{"formula": "AgNi4O5", "sg": "C2/m", "xc": "r²SCAN+U", "density [g/cm³]": 7.17, "energy above competing phases [meV/atom]": 33}
{"formula": "orthorhombic NiO3Y(121) slab", "xc": "r2SCAN meta-GGA", "work function [eV]": 5.9}
{"formula": "TiTcO4", "sg": "I-4m2", "xc": "a test of r²SCAN+U's magnetic order (no splitting calculated)", "remark": "not an altermagnet", "mean altermagnetic splitting in HSE06 [eV]": 0.000}
{"formula": "Ti3ZnC2", "sg": "P63/mmc", "xc": "r2SCAN meta-GGA", "bulk modulus [GPa]": 155}
{"formula": "PtSb4Zr2", "sg": "Pm", "xc": "r²SCAN+rVV10", "density [g/cm³]": 9.04, "energy above competing phases [meV/atom]": 91, "cohesive energy [eV/atom]": 4.84, "states at Fermi level [per eV per atom]": 0.33}
{"formula": "F7MoSe", "sg": "P-1", "xc": "r²SCAN+U+rVV10", "largest atomic moment [μB]": 1.72, "magnetisation [T]": 0.00, "lead of parallel spins over the best other order [meV per magnetic atom]": -3}
{"formula": "ZrOsB4", "sg": "Pbam", "xc": "r2SCAN meta-GGA", "density [g/cm³]": 9.34, "energy above competing phases [meV/atom]": 80, "cohesive energy [eV/atom]": 7.00, "states at Fermi level [per eV per atom]": 0.21}
{"formula": "Cs2Pt", "sg": "P63/mmc", "xc": "r2SCAN meta-GGA", "magnetic moment [μB per atom]": 0.0}
{"formula": "NiO6SiY2", "sg": "P21/c", "xc": "HSE06 hybrid DFT", "calculated least direct gap [eV]": 5.39, "density [g/cm³]": 5.81}
{"formula": "Rh2S6SiZn", "sg": "C2/m", "xc": "r²SCAN+rVV10", "volume [Å³ per atom]": 18}
{"formula": "Sc2MnB2", "sg": "P4/mbm", "xc": "r2SCAN meta-GGA", "formation energy [eV per atom]": -0.5}
{"formula": "Mg2O6RuTl", "sg": "R3", "xc": "HSE06 hybrid DFT", "calculated least direct gap [eV]": 2.58, "density [g/cm³]": 6.71}
{"formula": "SiTa3", "sg": "Pnma", "experiment": "SiTa3 (PTi3 type, P42/n): density = 14.11 g/cm³", "xc": "r2SCAN meta-GGA", "density [g/cm³]": 14.15, "cohesive energy [eV/atom]": 7.62, "states at Fermi level [per eV per atom]": 0.348}
{"formula": "LaPtAl", "sg": "P-6m2", "case": "(10-13) surface", "xc": "r2SCAN meta-GGA", "surface energy [J/m²]": 1.1}
{"formula": "ordered Cs1.5Rb0.5PbSn", "sg": "Ibca", "xc": "r²SCAN+rVV10", "formation energy [eV per atom]": -0.4}
{"formula": "LuYMgSnO6", "sg": "R3", "xc": "an optimally tuned hybrid (PBE-based)", "tuned share of exact exchange at short range [%]": 27.7, "spread of the Wannier function that it's tuned on [Å²]": 1.09}
{"formula": "Co5Al2Te3", "sg": "P63mc", "xc": "r²SCAN+rVV10", "volume [Å³ per atom]": 17}
{"formula": "CaCdO2", "sg": "R-3m", "xc": "r²SCAN+rVV10", "density [g/cm³]": 5.81, "energy above competing phases [meV/atom]": 0, "cohesive energy [eV/atom]": 4.62}
{"formula": "AsCa", "sg": "P-62m", "xc": "r²SCAN+rVV10", "density [g/cm³]": 3.67, "energy above competing phases [meV/atom]": -35, "cohesive energy [eV/atom]": 3.93}
{"formula": "AgCa2O8P2", "sg": "P-1", "xc": "r2SCAN meta-GGA", "bulk modulus [GPa]": 73}
{"formula": "CrFe2GaTi2", "sg": "C2/m", "xc": "r2SCAN meta-GGA", "remark": "the magnetic order is undecided", "largest atomic moment [μB]": 2.11, "magnetisation [T]": 0.18, "size of the spin polarisation at Fermi level [%]": 23}
{"formula": "Mn2HfSe4", "sg": "P2/m", "xc": "r²SCAN+rVV10", "calculated band gap [eV]": 0.3}
{"formula": "FeSeTe", "sg": "Pmn21", "xc": "r2SCAN meta-GGA", "bulk modulus [GPa]": 53}
{"formula": "Th3P4-type N4Ti3", "sg": "I-43d", "experiment": "bulk modulus = 290 GPa (X-ray P-V equation of state in a diamond anvil cell)", "xc": "r2SCAN meta-GGA", "bulk modulus [GPa]": 148}